Computed values

compound & symmetry & method & result & measured \\
\hline
niobium(V) iodide (NbI5) & P-1, No. 2 & PBE0 & lattice constant a 7.581 angstrom; b 8.124 angstrom; lattice constant c 10.773 angstrom; interaxial angle alpha 109.82 degrees; β angle 91.24 degrees; unit cell angle ∠(a, b) 115.60 degrees & a = 7.591, b = 10.322, c = 6.977 Å (X-ray diffraction, on the paper's own axes) \\
CsCl-type RhY & - & MS2 & lattice constant a 3.409 angstrom & a = 3.407 Å (B2 (CsCl type), superlattice lines not detected) \\
tetraindium tritelluride (In4Te3) & Pnnm, No. 58 & optB88-vdW & lattice constant a 13.006 angstrom; b 15.936 angstrom; lattice constant c 4.514 angstrom & a = 12.749 Å (single crystal, single-crystal X-ray diffraction, on the paper's own axes) \\
bcc elemental barium & - & vdW-DF-cx & lattice constant a 4.871 angstrom & a = 5.023 Å (α, bcc, 298 K) \\